Au2InNiO6 (C2/c) by r²SCAN+U -> Ni-site μ_spin magnitude (incl. SOC) 1.03 μB
Ca5Co2N6 (C2/c) by DFT-r2SCAN -> average electron effective mass 5.20 m0
CoCr3O24P6Te2 (P1) by r²SCAN+U -> hole effective mass at 5° from [10−1] 14 m0
CrO5P (Cc) by DFT-HSE06 -> theoretical lowest direct bandgap 3.25 eV
As4CrLa2Pd3 (P-4m2) by DFT-r2SCAN -> La 5d contribution to N(EF) in states per eV per La atom 0.29, La 4f contribution to N(EF) in states per eV per La atom 0.084, Cr 3d contribution to N(EF) in states per eV per Cr atom 0.51, Pd 4d contribution to N(EF) in states per eV per Pd atom 0.25, As 4s contribution to N(EF) in states per eV per As atom 0.033, As 4p contribution to N(EF) in states per eV per As atom 0.29
InNScY2 (P4/mmm) by DFT-r2SCAN -> nearest-neighbour bond length d(Sc–N) 2.25 Å, nearest-neighbour bond length d(Y–N) 2.40 Å, nearest-neighbour bond length d(Y–In) 3.29 Å
B15Bi2K7O30Pb (R32) by r²SCAN + spin-orbit coupling -> spin splitting of the valence band 0.00 meV, conduction band spin-splitting energy 3 meV
O12Sc4Ti3 (P1) by DFT-r2SCAN -> average Bader volume of Sc 8.3 Å^3, average Bader volume of Ti 7.0 Å^3, average Bader volume of O 12.4 Å^3
CrFe3Rh6 (P2_1/m) by DFT-r2SCAN -> ħω_p 2.58 eV, Fermi-surface rms average of vF 2.14 ×10⁵ m/s, ρ·λ 18.1 ×10⁻¹⁶ Ω m², lowest plasma frequency ωp 2.17 eV, plasma frequency along the direction where it is highest 2.82 eV, ρλ along the most favorable axis 15.6 ×10⁻¹⁶ Ω m²
F5O7V6 (P1) by r²SCAN+U -> average electron effective mass 5.00 m0
Pb4Se5Sn (R-3m) by r²SCAN+rVV10 shifted to the HSE06 gap -> long-wavelength limit of the optical refractive index n∞ 4.42, clamped-ion dielectric permittivity ε(∞) 19.5, 589 nm refractive index 5.52, long-wavelength birefringence 0.001, Δn at 589 nm 0.025, optical absorption edge at 1 μm⁻¹ (direct transitions only) 0.64 eV [lab value: Pb0.8Sn0.2Se (alloy, Fm-3m): electronic permittivity 24.3 (film, 300 K, infrared reflectance)]
HfSnTi (P-62m) by DFT-r2SCAN -> V/N 20 Å3/atom